First-principles data

Task: estimate the SevenNet-0 (machine-learned potential) result for Si2GeSn in Pmma, orthorhombic (+1.6% [100] uniaxial strain).
Answer: elastic strain energy 1.066 meV/atom and σ_uniaxial (tensile > 0) 0.883 GPa

Q: What does PET-OMat-S (machine-learned potential) give for 21R-silicon carbide?
A: The formation energy is -0.26 eV per atom.
Measurements on SiC (3C, F-43m) find a formation enthalpy of -62.7 kJ/mol (298 K).

Task: estimate the GGA-PBEsol result for LaTaO2S2 in R-3m, rhombohedral.
Answer: cell parameter a 3.720 angstrom, c-axis lattice parameter 25.74 angstrom, density ρ 6.717 g/cm^3 and avg. NN distance rNN 2.394 angstrom

Task: estimate the GFN1-xTB (tight binding) result for Al4As3P in P-43m, cubic.
Answer: bulk modulus 69 GPa

Q: What does PBE+U give for Tl2VF5 (thallium vanadium fluoride) in Cmcm, orthorhombic?
A: The formation energy is -2.67 eV per atom.

Q: What does PBE+D3(BJ) give for calcium copper oxychloride in I4/mmm, tetragonal (+1.2% shear, axes [110] and [001])?
A: The DOS within ~0.2 eV of EF is 0.126 states/eV per atom, the elastic strain energy is 0.194 meV/atom and the τ is 0.324 GPa.

Task: estimate the GGA-PBE result for Ba2HfPbO6 (barium hafnium lead oxide) in P4/mmm, tetragonal (cell parameters taken from Ba2TiPbO6).
Answer: calculated energy gap 0.72 eV

Q: What does r²SCAN give for the Mo-Zn compound MoZn3 in Pm-3m, cubic?
A: The bulk modulus is 154 GPa.

Task: estimate the r2SCAN+D3(BJ) result for bismuth monoselenide in F-43m, cubic (remark: doubtful: it includes the strain energy of another functional's geometry).
Answer: relative energy E_rel (reference: P-3m1 structure) 504.7 meV/atom

Q: What does GGA-PBEsol give for In6AsSb5 in P3m1?
A: The atomic volume is 33.6 Å³ per atom.

Task: estimate the PBE0@PBE result for HfZrGe2O8 in I-4, tetragonal (at p = 5 GPa).
Answer: calculated energy gap 6.68 eV

Task: estimate the r²SCAN result for the Au-Pb compound Au3Pb in Fm-3m, cubic.
Answer: atomic volume 20.4 Å³ per atom

Q: What does r²SCAN give for Li5SbO in F-43m, cubic?
A: The directionally averaged hole effective mass (harmonic mean) is 0.340 m₀.

Q: What does GGA-PBE give for Tm2MnC4 (thulium manganese carbide) in Ibam, orthorhombic?
A: The cell parameter a is 7.530 angstrom, the lattice parameter b is 9.370 angstrom and the c-axis lattice parameter is 4.982 angstrom.

Task: estimate the GGA-PBEsol result for ZrTiMoN3 (zirconium titanium molybdenum nitride) in P3m1, trigonal.
Answer: density ρ 7.473 g/cm^3, avg. NN distance rNN 2.152 angstrom, cell parameter a 3.068 angstrom, c-axis lattice parameter 7.553 angstrom and average Mo-site bond length (6 nearest neighbors) 2.166 angstrom

Q: What does GGA-PBEsol give for Pd2Ni2SiGe3 in Pm, monoclinic (+2% isotropic strain within the (001) plane)?
A: The cell parameter a is 5.586 angstrom, the lattice parameter b is 3.527 angstrom, the c-axis lattice parameter is 5.846 angstrom, the density ρ is 8.307 g/cm^3, the avg. NN distance rNN is 2.383 angstrom and the shortest bond length from Pd to its first coordination sphere is 2.382 angstrom.

Task: estimate the LDA result for Al4AsSb3 in Cmmm, orthorhombic (at p = 4 GPa).
Answer: calculated energy gap 0.00 eV

Q: What does PET-OMAD-S (machine-learned potential) give for AgNbO3 in Cmcm (+1% uniaxial strain along [001])?
A: The elastic strain energy is 1.019 meV/atom and the σ_uniaxial (tensile > 0) is 2.744 GPa.

Task: estimate the GGA-PBEsol result for Ta3Nb3CN5 in Cm, monoclinic.
Answer: formation energy -1.22 eV per atom

Q: What does HSE06@PBE give for 1T-HfS2 in P-3m1 (+1.5% biaxial strain in the (0001) plane)?
A: The calculated energy gap is 1.85 eV.
Measurements on unstrained HfS2 (P-3m1) find a band gap of 1.96 eV (indirect).

Q: What does PBE+D3(BJ) give for HfZrSnS6 in P3m1?
A: The formation energy is -1.31 eV per atom.

Task: estimate the GGA-PBE result for MnPtSb (manganese platinum antimonide) in F-43m, cubic.
Answer: lowest q = 0 optical phonon frequency ν_opt (minus sign if imaginary) 159.7 cm^-1

Task: estimate the GGA-PBEsol result for BaPbRu2O6 (barium lead ruthenium oxide) in P42/mcm, tetragonal.
Answer: density ρ 8.633 g/cm^3, avg. NN distance rNN 2.114 angstrom, cell parameter a 5.590 angstrom and c-axis lattice parameter 7.912 angstrom

Q: What does optB88-vdW give for scandium tantalate in Cmmm, orthorhombic?
A: The atomic volume is 12.1 Å³ per atom.

Task: estimate the optB88-vdW result for Ca2ZnN2 (calcium zinc nitride) in I4/mmm, tetragonal (+1.2% [110] uniaxial strain).
Answer: atomic volume 16.1 Å³ per atom
In experiments on unstrained Ca2ZnN2 (I4/mmm), the volume is 16.26 Å³/atom (diffraction).

Task: estimate the GGA-PBEsol result for Hf2ZrTiN4 in R3m.
Answer: atomic volume 11.0 Å³ per atom

Q: What does vdW-DF-cx give for Ba2OBr2 in Ibam, orthorhombic (remark: without LO-TO splitting)?
A: The ω_max(Γ) is 420 cm^-1.

Task: estimate the GGA-PBEsol result for rutile vanadium dioxide in P42/mnm, tetragonal (-1.2% [001] uniaxial strain).
Answer: cell parameter a 4.555 angstrom, c-axis lattice parameter 2.773 angstrom, density ρ 4.788 g/cm^3, avg. NN distance rNN 1.901 angstrom, shortest bond length from O to its first coordination sphere 1.901 angstrom and largest O–ligand distance in the first coordination shell 1.920 angstrom
Measurements on unstrained VO2 (rutile, P42/mnm) find a = 4.555, c = 2.851 Å (metallic phase, above transition temperature). Measurements on unstrained VO2 (tetragonal, P42/mnm) find a density of 4.65 g/cm³ (theoretical density).

Q: What does LDA give for the La-Ni-Ag compound LaNiAg in P-62m, hexagonal?
A: The DOS within ~0.2 eV of EF is 0.574 states/eV per atom.

Q: What does GW (G₀W₀@PBE) give for MgZnO2 (magnesium zinc oxide) in P4/mmm, tetragonal?
A: The calculated direct band gap is 4.063 eV.
Experimentally, MgZnO2 (alloy, P63mc) has a band gap of 4.5 eV (film).

Task: estimate the WC result for CsAsTe2 in P4/mbm, tetragonal.
Answer: DOS within ~0.2 eV of EF 0.717 states/eV per atom

Task: estimate the LDA result for Cu2InGaO4 in Pnnm (-1% biaxial strain in the (100) plane).
Answer: calculated direct band gap 0.558 eV